First-principles data

Q: What does MACE-MPA-0 (machine-learned potential) give for KLaRu2S6 (P4/mmm)?
A: The lowest zone-center optical phonon frequency (negative if imaginary) is -45.76 cm^-1.

Q: What does DFT-HSE06 give for HfSnTe2Se2 (C2, no. 5) (under uniaxial strain of -0.75% in the [100] direction)?
A: The calculated direct band gap is 1.032 eV.

Q: What does DFT-PBEsol give for Ta5VC4 (P-3m1, no. 164)?
A: The density of states within about 0.2 eV of the Fermi energy is 0.638 states/eV per atom.

Q: What does PET-OMat-S (machine-learned potential) give for Ga5Sc3N8 (P3m1, no. 156)?
A: The bulk modulus B0 is 149 GPa.

Q: What does GFN1-xTB (tight binding) give for In5P2As3 (Cm, no. 8)?
A: The average volume per atom is 27.4 Å^3/atom.

Q: What does PET-OMat-S (machine-learned potential) give for CoPd (P-6m2) (-1.2% uniaxial strain along [11-20])?
A: The E_strain is 1.329 meV atom⁻¹ and the uniaxial stress (tension positive) is -2.641 GPa.

Q: What does DFT-PBEsol give for GeSi5 (I-4m2, no. 119) (P = 4 GPa)?
A: The calculated energy band gap is 0.36 eV.

Q: What does DFT (LDA) give for β-nickel monoaluminide (biaxially strained by +1.5% in the (111) plane)?
A: The calculated energy band gap is 0.00 eV.
In the lab, unstrained NiAl (CsCl structure, Pm-3m) shows a band gap of 0 eV (metallic, no gap).

Q: What does DFT-PBEsol give for α-tellurium dioxide (P41212, no. 92) (biaxially strained by -3% in the (100) plane)?
A: The average volume per atom is 14.0 Å^3/atom.
In experiments on unstrained TeO2 (P41212), the volume is 14.70 Å³/atom (diffraction).

Q: What does DFT-PBE give for SrCaTi2O6 (I-42m, no. 121) (biaxially strained by -1.5% in the (001) plane)?
A: The average volume per atom is 11.6 Å^3/atom.

Q: What does DFT-r2SCAN give for NiCuZn2 (Pmmm, no. 47) (biaxially strained by +2.4% in the (010) plane)?
A: The density of states within about 0.2 eV of the Fermi energy is 0.377 states/eV per atom, the mean carrier speed at the Fermi energy is 7.093 10⁵ m/s, the E_strain is 1.865 meV atom⁻¹ and the average in-plane normal stress (+ tensile, − compressive) is 0.399 GPa.

Task: estimate the DFT-r2SCAN result for MgNi2Ge2O8 (P-3c1, no. 165).
Answer: total magnetic moment per atom 0.00 μB per atom

Task: estimate the WC result for Ca3In (Fm-3m, no. 225) (biaxially strained by +2% in the (001) plane).
Answer: density of states within about 0.2 eV of the Fermi energy 0.670 states/eV per atom, mean carrier speed at the Fermi energy 4.168 10⁵ m/s, E_strain 2.465 meV atom⁻¹ and average in-plane normal stress (+ tensile, − compressive) 0.653 GPa

Q: What does DFT-PBEsol give for InAsO4 (indium arsenate) (P3121, no. 152) (biaxially strained by +1.6% in the (0001) plane)?
A: The cell parameter a is 5.137 Å, the c lattice constant is 12.07 Å, the crystal density is 4.581 g/cm^3, the mean nearest-neighbour distance is 1.773 Å, the distance from oxygen to the closest atom in its first coordination shell is 1.720 Å and the maximum first-shell O–neighbour separation r_max is 1.720 Å.

Task: estimate the SCAN result for MnFePt6 (P4/mmm, no. 123) (biaxially strained by +1.6% in the (100) plane).
Answer: total magnetic moment per atom 1.16 μB per atom

Task: estimate the vdW-DF-cx result for 2H-copper indium oxide ([11-20], [0001] shear strain component = +3.6%) (remark: without LO-TO splitting).
Answer: top zone-centre optical mode 695 cm^-1
In the lab, unstrained CuInO2 (3-layer polytype, R-3m) shows a highest zone-centre phonon of 678 cm⁻¹ (powder, Raman).

Task: estimate the DFT-r2SCAN result for cubic boron nitride (under uniaxial strain of +1.5% in the [111] direction).
Answer: calculated energy band gap 4.93 eV
As measured, unstrained BN (cubic, F-43m) has a band gap of 6.1 eV (single crystal, indirect, absorption onset, reflectance and transmittance).

Task: estimate the MACE-MPA-0 (machine-learned potential) result for PbZn5SeTe5 (P3m1, no. 156).
Answer: lowest zone-center optical phonon frequency (negative if imaginary) 10.59 cm^-1

Q: What does DFT (LDA) give for Sc4InN5 (R-3m) (-1% biaxial strain in the (0001) plane) (remark: doubtful: the gap is so narrow that the bands may be inverted)?
A: The orientationally averaged effective hole mass (harmonic average) is 0.377 mₑ.

Task: estimate the PBE+D3(BJ) result for LiOH (lithium hydroxide) (P4/nmm, no. 129) (uniaxially strained by +1.5% along [100], zero transverse strain).
Answer: lowest zone-center optical phonon frequency (negative if imaginary) 287.8 cm^-1, one-third of the trace of the high-frequency dielectric tensor 2.361 and n∞ (orientational average) 1.537
When unstrained LiOH (P4/nmm) is measured, the refractive index is 1.464.

Q: What does rev-vdW-DF2 give for Hf5ZrN6 (P-6m2, no. 187) (biaxially strained by -2% in the (0001) plane)?
A: The density of states within about 0.4 eV of the Fermi energy is 0.271 states/eV per atom.

Task: estimate the DFT-PBE result for Ge5SiN8 (R-3m, no. 166).
Answer: cell parameter a 5.818 Å, c lattice constant 14.23 Å, crystal density 6.011 g/cm^3 and mean nearest-neighbour distance 1.925 Å

Q: What does DFT-r2SCAN give for Sr2B2CrO7 (P-421m)?
A: The maximum site-projected spin moment is 1.900 μ_B.

Task: estimate the PBE0 result for Na2FeO3 (Cmc21, no. 36) (biaxially strained by +1% in the (001) plane) (remark: doubtful: the step to a band edge, which was taken from another method's bands, may not hold here).
Answer: calculated direct band gap 2.927 eV

Task: estimate the DFT-PBE result for Y2Co3P4 (Ibam, no. 72).
Answer: formation energy per atom -1.04 eV/atom

Q: What does DFT (LDA) give for HfGe2SiO8 (Pmmm, no. 47) (under uniaxial strain of +1% in the [001] direction)?
A: The calculated energy band gap is 1.27 eV.

Q: What does PW91 give for SbO2 (antimony tetroxide) (P42/mnm, no. 136)?
A: The formation energy per atom is -1.05 eV/atom.
As measured, Sb2O4 (phase not stated) has a formation enthalpy of -213 kcal/mol (298 K).

Task: estimate the PET-OMat-S+D3(BJ) (machine-learned potential) result for K2TeO3 (P-3) (-4.5% biaxial strain in the (0001) plane, other dimensions held).
Answer: E_strain 22.61 meV atom⁻¹ and average in-plane normal stress (+ tensile, − compressive) -4.439 GPa

Q: What does DFT-PBE give for NaCl-type SmO (P = 6 GPa)?
A: The average volume per atom is 15.2 Å^3/atom.
In experiments on SmO (Fm-3m) at ambient pressure, the volume is 15.52 Å³/atom (diffraction).

Q: What does SCAN give for rock-salt lithium bromide?
A: The bulk modulus B0 is 29 GPa.
Measurements on it find a bulk modulus of 23.8 GPa (rocksalt, 293 K).

Q: What does PBE+D3(BJ) give for NbPI (P-6m2, no. 187)?
A: The crystal density is 6.391 g/cm^3, the mean nearest-neighbour distance is 2.663 Å, the cell parameter a is 3.475 Å, the c lattice constant is 12.46 Å and the average distance from the I site to its 3 nearest neighbors is 2.818 Å.

Task: estimate the DFT-PBE result for Zn4SSeTe2 (Pm, no. 6) (P = 1.5 GPa).
Answer: cell parameter a 5.786 Å, b lattice parameter 4.125 Å, c lattice constant 8.268 Å, crystal density 5.283 g/cm^3, mean nearest-neighbour distance 2.449 Å and average distance from the Zn site to its 4 nearest neighbors 2.526 Å